Simulation summary

1. Pb$_2$Se$_3$ (P$\bar{3}$m1, #164): rev-vdW-DF2 E$_{form}$ -0.27 eV/atom
2. Dy2Ni3Ga5 (Ibam), (010) surface: DFT-r2SCAN specific surface energy 1.46 J/m^2
3. η′-Cu$_6$Sn$_5$(102) slab: DFT-r2SCAN specific surface energy 0.81 J/m^2
4. V$_3$Al$_2$C (P4$_1$32, #213): phonons alone in r²SCAN, at 300 K r2SCAN electron mean free path at room temperature, including any spin-orbit correction 2.7 nm, intrinsic (phonon-limited) resistivity ρ$_e$-ph at room temperature (r²SCAN plus SOC correction, if any) 96.74 micro-ohm cm
5. AgInTeSe (I2$_1$2$_1$2$_1$, #24): DFT-HSE06 calculated minimum direct energy gap 0.95 eV
6. Ti$_2$InC MAX phase: DFT-r2SCAN intrinsic (phonon-limited) resistivity along the easy transport direction at room temperature 8.74 micro-ohm cm
7. gamma-CuBr (F-43m): DFT-r2SCAN cell volume per atom 22.6 Å^3/atom [measured: volume = 23.03 Å³/atom (diffraction)]
8. Sr$_3$GeBr$_2$ (Immm, #71): r²SCAN's bands fitted to HSE06's (with spin-orbit coupling) E$_g$ used (HSE06+SOC) 0.47 eV
9. K3Nb(O2)4 (I-42m), (101) surface: DFT-r2SCAN (remark: may be polar) specific surface energy 0.62 J/m^2
10. CaNb$_2$O$_4$ (Pbcm, #57): PBE0 high-frequency dielectric constant ε$_∞$ 7.67, wavenumber of the lowest optical phonon at the Γ point 34 cm-1, maximum phonon frequency ω$_{max}$ at Γ (with NAC) 746 cm-1
11. Cu$_2$Ta$_4$O$_{11}$ (C2/c, #15): DFT-HSE06 static ε$_r$ 56.1
12. LiAg$_3$O$_4$ (P$\bar{4}$3n, #218): DFT-r2SCAN phonon mean free path at which the normalized cumulative κ$_L$ reaches 0.5 (BTE with r2SCAN, T = 300 K) 21.4 nm, four-phonon scattering fraction for heat-carrying modes at room temperature from the Boltzmann transport equation with r2SCAN 6.4 %
13. α-V$_2$O$_5$: HSEsol E$_{form}$ -2.39 eV/atom [measured: formation enthalpy = -2.31 eV/atom (298 K)]
14. YAgTe$_2$ (P$\bar{4}$2$_1$m, #113): DFT-HSE06 calculated minimum direct energy gap 1.49 eV
15. SrIn$_2$N$_2$ (R$\bar{3}$m, #166), temperature: 300, mass of: Sr, mass: 24.3: Boltzmann equation in r²SCAN, with Sr's mass set to 24.3 wave-like tunneling fraction of the lattice thermal conductivity at room temperature from the Boltzmann transport equation in r2SCAN with the mass of one element altered 1.07 %, 4-phonon to total scattering rate ratio τ$_{4ph}$⁻¹/τ$_{tot}$⁻¹ for heat-carrying modes with one element's mass rescaled (phonon BTE, r2SCAN, 300 K) 4.1 %, mean free path above which phonons carry half of the heat at room temperature (Boltzmann transport equation, r²SCAN, altered mass for one element) 65.6 nm, a-axis lattice thermal conductivity κ$_{lat}$ at room temperature with mass substitution on one element (r2SCAN, phonon BTE) 16.90 W/(m K), b-axis lattice thermal conductivity at room temperature (BTE, r2SCAN) with the atomic mass of one element changed 16.90 W/(m K), c-axis lattice thermal conductivity at room temperature from the Boltzmann transport equation in r2SCAN with the atomic mass of one element altered 13.27 W/(m K)
16. CdSeO3 (Pnma): r²SCAN+rVV10 E$_{form}$ -1.17 eV/atom [measured: CdSeO3 (phase not stated): formation enthalpy = -576.8 kJ/mol, or -1.1956 eV/atom (powder, 298.15 K, solution calorimetry)]
17. AgCd$_2$AlSe$_4$ (Pmn2$_1$, #31): DFT-HSE06 cell volume per atom 26.9 Å^3/atom
18. ScAu$_3$ (Pmmn, #59): DFT-r2SCAN degree of current spin polarization (negative when minority-spin dominated) 0.00 %, lowest plasma frequency ω$_p$ along any direction 3.96 eV, maximum plasma frequency over all directions 5.22 eV, resistivity–mean free path product 15.0 10⁻¹⁶ Ω m², ρλ figure of merit along the optimum axis 12.9 10⁻¹⁶ Ω m², resistivity × electron MFP, worst axis 21.7 10⁻¹⁶ Ω m²
19. double perovskite Ba$_2$YReO$_6$: Meep, on r²SCAN wire grid polarizer contrast ratio at 365 nm 2.8 dB, WGP transmission T (λ = 365 nm) 91 %
20. CrO$_2$ (Pnma, #62): r²SCAN+U ρ 4.47 g cm⁻³, energy relative to the most stable decomposition products 76 meV atom⁻¹, Fermi-level density of states 0.14 per eV per atom [measured: CrO2 (P42/mnm): density = 4.8 g/cm³ (powder)]
21. Ba$_2$SrO$_3$(103) slab (Immm, #71): r²SCAN+rVV10 ionization potential 3.24 eV
22. ZnIn$_2$SnP$_4$ (I$\bar{4}$2m, #121), temperature: 300, mass of: P, mass: 75.0: Boltzmann equation in r²SCAN, with P's mass set to 75 wave-like tunneling fraction of the lattice thermal conductivity at room temperature from the Boltzmann transport equation in r2SCAN with the mass of one element altered 0.70 %, 4-phonon to total scattering rate ratio τ$_{4ph}$⁻¹/τ$_{tot}$⁻¹ for heat-carrying modes with one element's mass rescaled (phonon BTE, r2SCAN, 300 K) 9.4 %, mean free path above which phonons carry half of the heat at room temperature (Boltzmann transport equation, r²SCAN, altered mass for one element) 307.4 nm, a-axis lattice thermal conductivity κ$_{lat}$ at room temperature with mass substitution on one element (r2SCAN, phonon BTE) 20.99 W/(m K), b-axis lattice thermal conductivity at room temperature (BTE, r2SCAN) with the atomic mass of one element changed 20.99 W/(m K), c-axis lattice thermal conductivity at room temperature from the Boltzmann transport equation in r2SCAN with the atomic mass of one element altered 21.21 W/(m K)
23. Al$_8$SiO$_{14}$ (Pmc2$_1$, #26): r²SCAN+rVV10 phonon mean free path at which the normalized cumulative κ$_L$ reaches 0.5 (BTE with r2SCAN, T = 300 K) 25.7 nm, four-phonon scattering fraction for heat-carrying modes at room temperature from the Boltzmann transport equation with r2SCAN 4.1 %
24. LaRhTeO6 (P312): r²SCAN+rVV10 E$_{form}$ -1.98 eV/atom